Calculated properties

Within optB88-vdW, C15 ZrFe2 [Fd-3m] is found to have a density of states within about 0.2 eV of the Fermi energy of 1.028 states/eV per atom, a DOS spin polarization near EF of -19.12 % and a largest single-site spin moment (m_max) of 1.641 Bohr magnetons. Experiment gives it an ordered moment of 2.11 μB (for Fe, leaving out a diffuse negative magnetisation, at 4.2 K, by polarised neutron diffraction, on a single crystal).
Within PBE, Pt6CuAl [P4/mmm] is found to have a density of states within about 0.2 eV of the Fermi energy of 0.903 states/eV per atom.
dyscrasite (Ag3Sb) [Pmm2] ((001) in-plane biaxial strain of +1.5%) was studied in r²SCAN, where its density of states within about 0.2 eV of the Fermi energy equals 0.296 states/eV per atom, its average Fermi velocity equals 9.335 10⁵ m/s, its strain energy Es equals 2.305 meV per atom and its half-trace of the in-plane stress tensor (compression negative) equals 1.162 GPa.
gold [Fm-3m] was studied in PBE, where its density of states within about 0.2 eV of the Fermi energy equals 0.292 states/eV per atom, its average Fermi velocity equals 13.23 10⁵ m/s, its shear modulus (VRH average) equals 18.32 GPa, its E_VRH equals 52.67 GPa, its C11 equals 154.8 GPa and its C12 equals 133.4 GPa. Measurements on it find a shear modulus of 28.5 GPa (polycrystal, hard drawn), a Young's modulus of 77 GPa (298 K, commercially pure), a C11 of 196 GPa (single crystal) and a C12 of 157 GPa (single crystal, 298 K, adiabatic).
NiCuSn3 [P3m1] was studied in PBEsol, where its density of states within about 0.2 eV of the Fermi energy equals 0.494 states/eV per atom.
Within SCAN, scandium arsenide [Fm-3m] (using the ScS cell parameters) is found to have a density of states within about 0.2 eV of the Fermi energy of 0.112 states/eV per atom.
WIrO4 [Cmmm] (-0.8% [010] uniaxial strain) was studied in revTPSS, where its density of states within about 0.2 eV of the Fermi energy equals 0.263 states/eV per atom.
NbMnSi [P-62m] was studied in LDA, where its density of states within about 0.2 eV of the Fermi energy equals 0.770 states/eV per atom, its DOS spin polarization near EF equals 28.51 % and its largest single-site spin moment (m_max) equals 0.534 Bohr magnetons.
ZrTiBr3Cl3 [P31m] ((0001) in-plane biaxial strain of +0.5%) was studied in PBE+D3(BJ), where its density of states within about 0.2 eV of the Fermi energy equals 0.538 states/eV per atom, its DOS spin polarization near EF equals 80.27 %, its largest single-site spin moment (m_max) equals 0.323 Bohr magnetons, its strain energy Es equals 0.013 meV per atom and its half-trace of the in-plane stress tensor (compression negative) equals 0.110 GPa.
Within MS2, KLaRu2O6 [P4/mmm] is found to have a density of states within about 0.2 eV of the Fermi energy of 0.504 states/eV per atom, a DOS spin polarization near EF of 5.93 % and a largest single-site spin moment (m_max) of 1.142 Bohr magnetons.
Within r²SCAN, a freestanding sheet of NbWSe4 (isotropic in-plane strain of +0.5%) is found to have a density of states within about 0.2 eV of the Fermi energy of 0.499 states/eV per atom.
Within LDA, Ti4CN3 [Cmmm] (+1.2% uniaxial strain along [001]) is found to have a density of states within about 0.2 eV of the Fermi energy of 0.378 states/eV per atom.
MgSnGe2Sb4 [Cm] (+1.5% [010] uniaxial strain) was studied in SCAN, where its density of states within about 0.2 eV of the Fermi energy equals 0.369 states/eV per atom.
Within LDA, Fe3CoPt3Ni [P2/m] is found to have a density of states within about 0.2 eV of the Fermi energy of 0.807 states/eV per atom, a DOS spin polarization near EF of -44.39 % and a largest single-site spin moment (m_max) of 2.746 Bohr magnetons.
Within LDA, Ti2SiSn [Pmmm] is found to have a density of states within about 0.2 eV of the Fermi energy of 0.661 states/eV per atom.
Within revPBE, PtNiAlAs [Pmn21] is found to have a density of states within about 0.2 eV of the Fermi energy of 0.319 states/eV per atom.